Task: estimate the r2SCAN result for B2 YRh (space group Pm-3m).
Answer: Drude plasma energy ħω_p averaged over directions 4.518 eV and orientation-averaged ρλ product 15.08 10⁻¹⁶ Ω m²

Task: estimate the AM05 result for fcc Ca (space group Fm-3m) (+1% biaxial strain in the (111) plane) (remark: doubtful).
Answer: Drude plasma energy ħω_p averaged over directions 4.032 eV and in-plane Drude plasma frequency 4.034 eV

Q: What does r2SCAN give for β-LiAl (pressure: 15 GPa)?
A: The Drude plasma energy ħω_p averaged over directions is 2.570 eV and the orientation-averaged ρλ product is 38.62 10⁻¹⁶ Ω m².

Q: What does PBEsol give for B2 SiOs?
A: The Drude plasma energy ħω_p averaged over directions is 6.161 eV, the orientation-averaged ρλ product is 15.93 10⁻¹⁶ Ω m², the polycrystalline Poisson's ratio ν (Hill average) is 0.302, the longitudinal sound velocity v_l (polycrystalline) is 5.907 km/s, the aggregate shear-wave velocity V_S is 3.144 km/s and the θ_D^el is 449.0 K.

Q: What does PBEsol give for hexagonal TiB2 (remark: doubtful)?
A: The Drude plasma energy ħω_p averaged over directions is 3.525 eV, the in-plane Drude plasma frequency is 3.620 eV and the Drude plasma frequency for light polarized along c is 3.326 eV.

Q: What does PBEsol give for cubic Pd2 Si1 (space group Fm-3m)?
A: The Drude plasma energy ħω_p averaged over directions is 6.755 eV, the in-plane Drude plasma frequency is 7.242 eV, the Drude plasma frequency for light polarized along c is 5.990 eV, the bulk resistivity × MFP, basal plane is 7.504 10⁻¹⁶ Ω m² and the product of resistivity and electron mean free path along the c direction is 13.58 10⁻¹⁶ Ω m².
Measurements on Pd2 Si1 (P-62m) find a plasma energy of 2.8 eV (Drude fit to optical constants).

Task: estimate the PBEsol result for A7 Sb (-0.75% (10-10) biaxial strain) (remark: doubtful).
Answer: Drude plasma energy ħω_p averaged over directions 2.578 eV and orientation-averaged ρλ product 76.31 10⁻¹⁶ Ω m²

Q: What does PBEsol give for cubic Laves phase LaRh2?
A: The Drude plasma energy ħω_p averaged over directions is 3.596 eV and the orientation-averaged ρλ product is 17.65 10⁻¹⁶ Ω m².

Task: estimate the r2SCAN result for rock-salt ScAs (space group Fm-3m).
Answer: Drude plasma energy ħω_p averaged over directions 2.599 eV, orientation-averaged ρλ product 52.41 10⁻¹⁶ Ω m², polycrystalline Poisson's ratio ν (Hill average) 0.227, longitudinal sound velocity v_l (polycrystalline) 5.984 km/s, aggregate shear-wave velocity V_S 3.554 km/s and θ_D^el 428.0 K

Task: estimate the PBEsol result for Zn3Ga2 (space group R-3m).
Answer: Drude plasma energy ħω_p averaged over directions 10.25 eV, in-plane Drude plasma frequency 9.850 eV, Drude plasma frequency for light polarized along c 11.00 eV, orientation-averaged ρλ product 6.819 10⁻¹⁶ Ω m², bulk resistivity × MFP, basal plane 7.191 10⁻¹⁶ Ω m² and product of resistivity and electron mean free path along the c direction 6.179 10⁻¹⁶ Ω m²

Q: What does PBEsol give for CsCl-type RuSi (uniaxial ε_[110] = +1.5%, ε_⊥ = 0)?
A: The Drude plasma energy ħω_p averaged over directions is 5.517 eV, the orientation-averaged ρλ product is 17.60 10⁻¹⁶ Ω m², the strain energy is 3.329 meV/atom and the uniaxial normal stress (compression negative) is 5.717 GPa.

Q: What does r2SCAN give for Nb?
A: The Drude plasma energy ħω_p averaged over directions is 9.263 eV and the orientation-averaged ρλ product is 3.965 10⁻¹⁶ Ω m².
As measured, Nb (Im-3m) has a plasma energy of 7.91 eV (from infrared Drude fit, optical) and a product of resistivity and mean free path of 3.72 10⁻¹⁶ Ω m² (the material constant of Mayadas et al.).

Task: estimate the PBEsol result for cubic Cd1 N1 Ni3 (space group Pm-3m).
Answer: Drude plasma energy ħω_p averaged over directions 3.399 eV, orientation-averaged ρλ product 13.87 10⁻¹⁶ Ω m², polycrystalline Poisson's ratio ν (Hill average) 0.338, longitudinal sound velocity v_l (polycrystalline) 5.861 km/s, aggregate shear-wave velocity V_S 2.899 km/s and θ_D^el 436.4 K

Task: estimate the r2SCAN result for SrCd (space group Pm-3m) (remark: doubtful: the differences between the cells may be largely numerical noise or rounding).
Answer: Drude plasma energy ħω_p averaged over directions 5.184 eV and orientation-averaged ρλ product 13.88 10⁻¹⁶ Ω m²

Task: estimate the r2SCAN result for rutile OsO2.
Answer: Drude plasma energy ħω_p averaged over directions 3.431 eV, in-plane Drude plasma frequency 3.562 eV, Drude plasma frequency for light polarized along c 3.155 eV, orientation-averaged ρλ product 16.80 10⁻¹⁶ Ω m², bulk resistivity × MFP, basal plane 15.54 10⁻¹⁶ Ω m² and product of resistivity and electron mean free path along the c direction 20.06 10⁻¹⁶ Ω m²

Task: estimate the rev-vdW-DF2 result for tetragonal C2 Ta1 Zr1 (space group P4/mmm) (1:1 superlattice).
Answer: Drude plasma energy ħω_p averaged over directions 6.280 eV, in-plane Drude plasma frequency 6.159 eV, Drude plasma frequency for light polarized along c 6.516 eV, orientation-averaged ρλ product 9.970 10⁻¹⁶ Ω m², bulk resistivity × MFP, basal plane 10.33 10⁻¹⁶ Ω m² and product of resistivity and electron mean free path along the c direction 9.313 10⁻¹⁶ Ω m²

Task: estimate the PBEsol result for rock-salt HfC.
Answer: Drude plasma energy ħω_p averaged over directions 3.556 eV, orientation-averaged ρλ product 26.94 10⁻¹⁶ Ω m², polycrystalline Poisson's ratio ν (Hill average) 0.194, longitudinal sound velocity v_l (polycrystalline) 6.248 km/s, aggregate shear-wave velocity V_S 3.852 km/s and θ_D^el 549.3 K
In the lab, HfC (Fm-3m) shows a Poisson's ratio of 0.17 (rock salt) and a Debye temperature of 553 K (from elastic constants, per gram-atom basis, average or preferred value).

Task: estimate the PBE+rVV10L result for D022 NbAl3 (remark: doubtful).
Answer: Drude plasma energy ħω_p averaged over directions 1.614 eV, in-plane Drude plasma frequency 1.554 eV, Drude plasma frequency for light polarized along c 1.728 eV and product of resistivity and electron mean free path along the c direction 61.03 10⁻¹⁶ Ω m²

Task: estimate the PBEsol result for tetragonal Ag1 Li1 (space group P4/mmm) (3:3 superlattice).
Answer: Drude plasma energy ħω_p averaged over directions 6.513 eV, in-plane Drude plasma frequency 6.577 eV, Drude plasma frequency for light polarized along c 6.383 eV, orientation-averaged ρλ product 11.18 10⁻¹⁶ Ω m², bulk resistivity × MFP, basal plane 10.90 10⁻¹⁶ Ω m² and product of resistivity and electron mean free path along the c direction 11.78 10⁻¹⁶ Ω m²

Task: estimate the r2SCAN result for body-centered tetragonal In (sheared by +3% between the [001] and [100] axes) (remark: doubtful: the k-mesh, or the interpolation on it, may be too coarse).
Answer: Drude plasma energy ħω_p averaged over directions 10.87 eV and orientation-averaged ρλ product 7.090 10⁻¹⁶ Ω m²
Experimentally, unstrained In (I4/mmm) has a plasma energy of 10.9 eV (unrestricted Drude plus two-Lorentz fit).

Q: What does PBEsol give for C15 LuAl2?
A: The Drude plasma energy ħω_p averaged over directions is 4.157 eV, the orientation-averaged ρλ product is 14.13 10⁻¹⁶ Ω m², the polycrystalline Poisson's ratio ν (Hill average) is 0.194, the longitudinal sound velocity v_l (polycrystalline) is 5.166 km/s, the aggregate shear-wave velocity V_S is 3.184 km/s and the θ_D^el is 393.2 K.
In experiments on it, the Debye temperature is 269 K (MgCu2 type, from Bloch-Grüneisen fit to resistivity, Bloch-Grüneisen resistivity fit).

Task: estimate the r2SCAN result for fcc La (space group Fm-3m).
Answer: Drude plasma energy ħω_p averaged over directions 5.300 eV and orientation-averaged ρλ product 8.289 10⁻¹⁶ Ω m²

Task: estimate the PBEsol result for rhombohedral In5 Sn1 (space group R32).
Answer: Drude plasma energy ħω_p averaged over directions 9.006 eV, in-plane Drude plasma frequency 9.266 eV, Drude plasma frequency for light polarized along c 8.463 eV, orientation-averaged ρλ product 8.083 10⁻¹⁶ Ω m², bulk resistivity × MFP, basal plane 7.823 10⁻¹⁶ Ω m² and product of resistivity and electron mean free path along the c direction 8.658 10⁻¹⁶ Ω m²

Q: What does PBEsol give for hexagonal Au1 Ge1 La1 (space group P63mc) (-1.5% (0001) biaxial strain)?
A: The Drude plasma energy ħω_p averaged over directions is 1.774 eV, the in-plane Drude plasma frequency is 2.007 eV, the Drude plasma frequency for light polarized along c is 1.178 eV, the orientation-averaged ρλ product is 60.41 10⁻¹⁶ Ω m², the bulk resistivity × MFP, basal plane is 49.28 10⁻¹⁶ Ω m² and the product of resistivity and electron mean free path along the c direction is 110.1 10⁻¹⁶ Ω m².

Q: What does r2SCAN give for cubic Cu3 Pt1 (space group Pm-3m) (pressure: 12 GPa)?
A: The Drude plasma energy ħω_p averaged over directions is 7.019 eV and the orientation-averaged ρλ product is 8.449 10⁻¹⁶ Ω m².

Q: What does r2SCAN give for cubic Co2 P1 (space group Fm-3m)?
A: The Drude plasma energy ħω_p averaged over directions is 5.982 eV, the orientation-averaged ρλ product is 8.078 10⁻¹⁶ Ω m², the polycrystalline Poisson's ratio ν (Hill average) is 0.286, the longitudinal sound velocity v_l (polycrystalline) is 7.391 km/s, the aggregate shear-wave velocity V_S is 4.046 km/s and the θ_D^el is 602.2 K.

Q: What does PBEsol give for kotulskite (PdTe) (space group P63/mmc) (pressure: 1 GPa) (remark: doubtful)?
A: The Drude plasma energy ħω_p averaged over directions is 5.964 eV and the in-plane Drude plasma frequency is 5.470 eV.

Q: What does PBEsol give for RuCu2Al (space group F-43m)?
A: The Drude plasma energy ħω_p averaged over directions is 4.744 eV, the orientation-averaged ρλ product is 13.21 10⁻¹⁶ Ω m² and the polycrystalline Poisson's ratio ν (Hill average) is 0.357.

Q: What does PBE give for B2 CaCd?
A: The Drude plasma energy ħω_p averaged over directions is 6.030 eV, the orientation-averaged ρλ product is 10.90 10⁻¹⁶ Ω m², the polycrystalline Poisson's ratio ν (Hill average) is 0.246, the longitudinal sound velocity v_l (polycrystalline) is 3.596 km/s, the aggregate shear-wave velocity V_S is 2.086 km/s and the θ_D^el is 225.8 K.

Q: What does LDA give for B2 CuPd (space group Pm-3m)?
A: The Drude plasma energy ħω_p averaged over directions is 6.123 eV, the orientation-averaged ρλ product is 8.440 10⁻¹⁶ Ω m² and the polycrystalline Poisson's ratio ν (Hill average) is 0.374.

Q: What does PBEsol give for PtCoO2 (space group R-3m) (+3% biaxial strain in the (0001) plane)?
A: The Drude plasma energy ħω_p averaged over directions is 4.546 eV, the in-plane Drude plasma frequency is 5.567 eV, the bulk resistivity × MFP, basal plane is 15.04 10⁻¹⁶ Ω m², the strain energy is 23.95 meV/atom, the mean in-plane stress σ_∥ (positive = tensile) is 12.02 GPa and the average electron speed at the Fermi level is 6.625 10⁵ m/s.

Task: estimate the PBEsol result for V2C (space group P-3m1) (remark: doubtful).
Answer: Drude plasma energy ħω_p averaged over directions 2.398 eV, in-plane Drude plasma frequency 2.383 eV, Drude plasma frequency for light polarized along c 2.427 eV, orientation-averaged ρλ product 24.85 10⁻¹⁶ Ω m², bulk resistivity × MFP, basal plane 25.55 10⁻¹⁶ Ω m² and product of resistivity and electron mean free path along the c direction 23.58 10⁻¹⁶ Ω m²